ZnPrCsSeS₂ in Cmcm, No. 63
functional: r²SCAN+rVV10
density: 4.40 g/cm³
energy above competing phases: 17 meV/atom

WO3 in R-3c
functional: DFT-r2SCAN
volume: 13.1 Å³ per atom
measured: WO3 (P21/c): volume 13.24 Å³/atom (diffraction)

Ti9Ge4Si3 in I-42m
functional: DFT-PBEsol
shear modulus: 74 GPa
Young's modulus: 191 GPa

ferroelectric barium aluminate
functional: DFT-r2SCAN
density: 4.07 g/cm³
energy above competing phases: -23 meV/atom
cohesive energy: 6.27 eV/atom